Computed values

[PET-MAD-S 1.6 (machine-learned potential)] tetragonal PbGaAlSe4 (P4/nbm, no. 125): atomic volume = 26.6 Å^3/atom
[DFT (r2SCAN)] cubic Li4HF3 (Pm-3m, no. 221), +2.25% [110]/[001] shear strain: total energy per atom referenced to zero strain = 0.792 meV/atom, τ_shear = 1.412 GPa
[DD-r2SCANH] Lu2Hf2O7 (C2/m): computed VBM–CBM gap = 7.07 eV
[hybrid DFT (HSE06)] monoclinic Hf2Pt2ZnHg (C2/m, no. 12): Debye temperature from elastic constants = 264.8 K
[MACE-MPA-0 (machine-learned potential)] cubic Ta6AlSn (Pm-3, no. 200): formation energy from the elements = -0.12 eV/atom
[DFT (r2SCAN)] scheelite-type BaWO4 (I41/a), at 6 GPa (remark: without LO-TO splitting): highest optical phonon frequency at Γ = 955 1/cm [measured: BaWO4 (I41/a) at ambient pressure: highest zone-centre phonon 925 cm⁻¹ (spontaneous Raman)]
[DFT (r2SCAN)] tetragonal Ba2SrLa3Ca6 (I4mm, no. 107), +3% biaxial strain parallel to (110): softest optical mode frequency at q = 0 (negative if unstable) = 40.73 1/cm
[DFT (PBEsol)] hexagonal MgCuAs (P63/mmc, no. 194): elastic modulus C33 = 86.47 GPa, elastic modulus C44 = 11.24 GPa, Hill-averaged Poisson ratio = 0.368, polycrystalline longitudinal sound velocity = 4.494 km/s, transverse sound velocity vt of the polycrystalline aggregate = 2.053 km/s, Debye temperature from elastic constants = 269.0 K